## GeP (space group C2/m), sheet, 3 layers
PBE+D3(BJ) results
electron affinity (EA): 4.25 eV

## silica (SiO2) (space group I41/amd), (100) surface plane, 5.3 Å thick
PBE results
electron affinity (EA): 2.99 eV
experiment: SiO2 (phase not stated): electron affinity = 0.9 eV

## germanium disulfide (GeS2) (space group P42/nmc), atomically thin sheet, 2-layer
PBEsol+D3 results
electron affinity (EA): 4.42 eV

## InGa2PSb2 (space group Imm2), (010) surface, 4.3 Å film
HSE06 results
electron affinity (EA): 3.94 eV

## magnesium oxide (MgO), (001) surface plane, 8.3 Å thick
PBEsol results
electron affinity (EA): 1.34 eV
experiment: MgO (Fm-3m): electron affinity = 0.85 eV

## InB3P2Sb2(11-20) surface (space group R3m), 3.7 Å thick
PBE+D3(BJ) results
electron affinity (EA): 3.86 eV

## Ba2LaTaO6 (barium lanthanum tantalum oxide) (space group C2/m), (010) surface plane, 6.0 Å thick
r²SCAN results
electron affinity (EA): 1.97 eV

## BeZn2S2Se(11-20) surface (space group P3m1), 3.7 Å thick
r²SCAN results
electron affinity (EA): 2.75 eV

## Li4CdP2 (space group R-3m), (11-20) surface, 4.4 Å film
r²SCAN results
electron affinity (EA): 2.32 eV

## InSb2S4Cl (space group C2/m), atomically thin sheet, 1 ML
PBE+D3(BJ) results
electron affinity (EA): 4.41 eV

## SiCO4(110) surface (space group C2221), 9.0 Å thick
RPBE results
electron affinity (EA): 3.54 eV

## rock-salt SnSe (space group Fm-3m), (110) surface, 4.2 Å film
PBEsol results
electron affinity (EA): 3.66 eV
experiment: SnSe (orthorhombic (GeS-type, Pnma)): electron affinity = 4.03 eV ((100) face, photoemission plus optical absorption)

## ordered Sb2Se1.5Te1.5(010) surface (space group C2/m), 4.2 Å thick
PBEsol results
electron affinity (EA): 3.73 eV

## Si2CN4(100) surface (space group Aea2), 8.3 Å thick
HSE06@PBE results
electron affinity (EA): 2.35 eV

## Ga2NP(11-20) surface (space group R3m), 7.0 Å thick
PBEsol results
electron affinity (EA): 4.31 eV

## TiVO4 (space group Pmn21), (100) surface, 7.4 Å film
PBE+U results
remark: doubtful: the result may owe much to the strain of another method's geometry
electron affinity (EA): 4.51 eV

## orthorhombic strontium zirconate(001) surface (space group Pnma), 8.6 Å thick
HSE06@PBE results
electron affinity (EA): 1.73 eV

## ordered AlSe0.5S0.5(100) surface (space group Pmn21), 5.6 Å thick
LDA results
electron affinity (EA): 4.66 eV

## lead selenide (PbSe), atomically thin sheet
LAK results
remark: doubtful
electron affinity (EA): 4.67 eV

## Cd2AsCl(11-20) surface (space group R3m), 8.8 Å thick
PBE results
electron affinity (EA): 4.27 eV

## rock-salt calcium telluride(001) surface, 9.4 Å thick
PBEsol results
electron affinity (EA): 2.98 eV
experiment: CaTe (Fm-3m): electron affinity = 3.53 eV (temperature dependence of conductivity and thermionic emission)

## Ga2PBi (space group R3m), (11-20) surface, 8.4 Å film
PBEsol results
electron affinity (EA): 3.89 eV

## anatase titanium dioxide(110) surface (space group I41/amd), 4.0 Å thick
PBEsol results
electron affinity (EA): 4.12 eV
experiment: TiO2 (anatase, I41/amd): electron affinity = 3.9 eV

## GeSn2N4(010) surface (space group P21/m), 8.3 Å thick
PBEsol results
electron affinity (EA): 5.59 eV